Calculated properties

BaSrZr2O6 (P4/mmm, #123), P4/mmm ordering, 33% unlike pairs by PET-MAD-S 1.6 (machine-learned potential) => volume 14.5 Å³ per atom
Sr3TiMoO7 (I4mm), -0.8% uniaxial strain along [100] by PET-OMat-S (machine-learned potential) => volume 13.7 Å³ per atom
SnGe (Cm, #8), (001) in-plane biaxial strain of -0.5% by GGA-PBE => volume 23.9 Å³ per atom
Na2VF6 (P-3m1) by GGA-PBE => volume 12.8 Å³ per atom
MgS (P3m1) by PBEsol+D3(BJ) => volume 22.4 Å³ per atom [lab value: MgS (Fm-3m): volume = 17.61 Å³/atom (diffraction)]
CuPt (P-6m2) by MACE-MPA-0 (machine-learned potential) => volume 14.0 Å³ per atom
In5P2As2Sb (R3m) by GFN1-xTB (tight binding) => volume 28.5 Å³ per atom
NaBaTiBiO6 (F-43m, #216) by GGA-PBE => volume 13.8 Å³ per atom
Fe4Co5Pd (Cmmm) by GGA-PBEsol => volume 11.5 Å³ per atom
Ba2SbNbO6 (P4/mmm, #123) by GGA-PBE => volume 15.8 Å³ per atom
hcp Mg, (10-10) in-plane biaxial strain of +3% by GGA-PBEsol => volume 23.2 Å³ per atom [lab value: unstrained Mg (P63/mmc): volume = 23.24 Å³/atom (diffraction)]
Cd2HgS2Se (P3m1, #156) by DFT-LDA => volume 25.1 Å³ per atom
Hf4TiC5 (Immm, #71), (100) in-plane biaxial strain of -0.8% by MACE-MPA-0 (machine-learned potential) => volume 12.0 Å³ per atom
Li2TaNbO6 (R3, #146), uniaxial [0001] strain of +1% by GGA-PBE => volume 10.9 Å³ per atom
InGaAl2S6 (R3) by GGA-PBEsol => volume 18.5 Å³ per atom
PbMg5S3Se3 (Cm), at 4 GPa by SevenNet-0 (machine-learned potential) => volume 24.7 Å³ per atom